{"formula": "wurtzite germanium carbide", "case": "at 4.5 gigapascals", "xc": "PBEsol", "lowest Γ-point phonon frequency excluding acoustic modes (imaginary reported as negative) [cm⁻¹]": 150.4, "orientationally averaged electronic relative permittivity ε_r,∞": 7.819, "isotropically averaged refractive index n(λ → ∞)": 2.796, "optical anisotropy Δn (n_e − n_o)": 0.059}
{"formula": "SnPtS3Se", "sg": "P3m1", "case": "-0.8% biaxial strain in the (0001) plane", "xc": "PBE+D3(BJ)", "V/N [Å^3/atom]": 21.0}
{"formula": "rhombohedral ordered Mg0.5Zn0.5O", "sg": "R-3m", "case": "[0001] axis strained uniaxially by +3%", "xc": "PBE", "strain energy per atom [meV per atom]": 7.049, "tension-positive uniaxial stress [GPa]": 7.940}
{"formula": "trigonal B2NP", "sg": "P3m1", "case": "-1% (11-20) biaxial strain", "xc": "GFN1-xTB (tight binding)", "strain energy per atom [meV per atom]": 3.322, "average in-plane stress (tensile positive) [GPa]": -6.043}
{"formula": "rhombohedral In3AlP3As", "sg": "R3m", "xc": "PBE", "ΔE_f [eV per atom]": -0.31}
{"formula": "orthorhombic Rb2MnTe2 (rubidium manganese telluride)", "sg": "Ibam", "case": "at 2 gigapascals", "xc": "PBE", "maximum local spin moment [μ_B]": 4.787}
{"formula": "CdHgZn2S4", "sg": "P3m1", "case": "+2% biaxial strain in the (10-10) plane", "xc": "Stillinger-Weber (force field)", "remark": "without LO-TO splitting", "highest Γ-point phonon frequency [cm⁻¹]": 435}
{"formula": "trigonal tellurium", "sg": "P3121", "experimental value": "band gap = 0.33 eV", "xc": "HSE06", "computed minimum direct band gap [eV]": 0.601}
{"formula": "orthorhombic intermetallic Ag3Cu2NiAl2", "sg": "Amm2", "xc": "PBEsol", "V/N [Å^3/atom]": 14.0}
{"formula": "rhombohedral ordered MnS0.8Se0.2", "sg": "R3m", "xc": "PBEsol", "computed energy band gap [eV]": 0.00}
{"formula": "HfGeSi4N8", "sg": "Pm", "xc": "PBEsol", "remark": "doubtful", "hole effective mass m_h* harmonically averaged over directions [m_0]": 3.034}
{"formula": "trigonal intermetallic AuCu9Ga2", "sg": "P3m1", "case": "-0.8% (0001) biaxial strain", "xc": "PET-OMAD-S (machine-learned potential)", "V/N [Å^3/atom]": 12.5}
{"formula": "rhombohedral Ga5PAs3Sb", "sg": "R3m", "xc": "PBEsol", "elastic stiffness coefficient c44 [GPa]": 35.87, "Voigt-Reuss-Hill Poisson ratio ν_VRH": 0.254, "estimated Vickers hardness (empirical correlation) [GPa]": 5.889, "longitudinal sound velocity v_l (polycrystalline) [km s⁻¹]": 4.780, "polycrystalline transverse sound velocity [km s⁻¹]": 2.744, "θ_D^el [K]": 317.8}
{"formula": "hexagonal SnO2 (tin dioxide)", "sg": "P6322", "experimental value": "SnO2 (P42/mnm): band gap = 3.6 eV (n-type)", "xc": "HSE06@PBE", "computed minimum direct band gap [eV]": 3.802}
{"formula": "Li2Ta2P3Cl3", "sg": "Amm2", "xc": "PET-OMat-S (machine-learned potential)", "ΔE_f [eV per atom]": -0.67}
{"formula": "orthorhombic AsTaF8", "sg": "Cmmm", "case": "in the unit cell of SbTaF8", "xc": "PBE", "conduction-band effective mass [m_0]": 2.19}
{"formula": "Ti3Ni3SiGe2", "sg": "P-62m", "xc": "PBEsol", "N(E_F) [states/eV per atom]": 0.658}
{"formula": "monoclinic NaLaZn2Cd2P4", "sg": "Pm", "case": "[010] axis strained uniaxially by +3%", "xc": "CHGNet 0.3.0 (machine-learned potential)", "V/N [Å^3/atom]": 21.9}
{"formula": "HfSnS2Se2", "case": "nanosheet, uniaxial strain ε_xx = +0.5%, x ∥ shortest lattice vector", "xc": "PBEsol", "remark": "doubtful", "E_vac − E_F [eV]": 5.84}
{"formula": "SnSi4Ge5", "sg": "I-4", "case": "-1% uniaxial strain along [001]", "xc": "PBEsol", "V/N [Å^3/atom]": 22.5}
{"formula": "Co3Ni2Si10", "sg": "C2/m", "case": "-3% uniaxial strain along [010]", "xc": "SCAN", "computed energy band gap [eV]": 0.00}
{"formula": "rhombohedral AsSbSTe2", "sg": "R3m", "case": "at 2 gigapascals", "xc": "PBE+D3(BJ)", "(V − V_0)/V_0 [%]": -4.101}
{"formula": "hexagonal ordered W0.25Mo0.75O2", "sg": "P-6m2", "case": "[1-100] axis strained uniaxially by -2%", "xc": "LDA", "hole effective mass m_h* harmonically averaged over directions [m_0]": 0.531}
{"formula": "ZnTe", "sg": "P6422", "experimental value": "ZnTe (F-43m): shear modulus = 23.5 GPa, Poisson's ratio = 0.31, longitudinal speed of sound = 3.8 km/s (298 K), Debye temperature = 225 K (from low-temperature elastic constants, on a single crystal); ZnTe (zincblende, F-43m): Young's modulus = 64 GPa (isotropic polycrystal average)", "xc": "optB88-vdW", "G_H [GPa]": 24.84, "Young's modulus (Voigt–Reuss–Hill average) [GPa]": 63.39, "Voigt-Reuss-Hill Poisson ratio ν_VRH": 0.276, "longitudinal sound velocity v_l (polycrystalline) [km s⁻¹]": 3.696, "polycrystalline transverse sound velocity [km s⁻¹]": 2.056, "θ_D^el [K]": 226.5}
{"formula": "hexagonal CePO4 (cerium phosphate)", "sg": "P6222", "xc": "TPSS", "net spin moment [μB per atom]": 0.17}
{"formula": "tetragonal ScZnTlC2 (scandium zinc thallium carbide)", "sg": "P-4m2", "xc": "LDA", "V/N [Å^3/atom]": 15.8}
{"formula": "monoclinic RbBSe3", "sg": "P21/c", "xc": "PBE", "hole effective mass m_h* harmonically averaged over directions [m_0]": 1.284}
{"formula": "orthorhombic intermetallic NiCdGa4Bi4", "sg": "C222", "case": "at 1.5 gigapascals", "xc": "PET-OMat-S (machine-learned potential)", "V/N [Å^3/atom]": 24.8}
{"formula": "hexagonal NbMoN2 (niobium molybdenum nitride)", "sg": "P-6m2", "xc": "PBE", "elastic stiffness coefficient c13 [GPa]": 195.6, "elastic stiffness coefficient c33 [GPa]": 714.8, "elastic stiffness coefficient c44 [GPa]": 154.5}
{"formula": "Cd2AsCl", "sg": "P3m1", "xc": "PBE", "lowest Γ-point phonon frequency excluding acoustic modes (imaginary reported as negative) [cm⁻¹]": 29.22}
{"formula": "rutile titanium dioxide", "xc": "PBEsol+U", "remark": "doubtful: it includes the strain energy of another functional's geometry", "relative energy (anatase structure taken as zero) [meV per atom]": 11.59}
{"formula": "hexagonal intermetallic MoSn2", "sg": "P6222", "case": "-0.8% (0001) biaxial strain", "xc": "SevenNet-l3i5 (machine-learned potential)", "remark": "doubtful: it relaxed to a cell whose proportions differ from the given one's by over 8%", "V/N [Å^3/atom]": 20.0}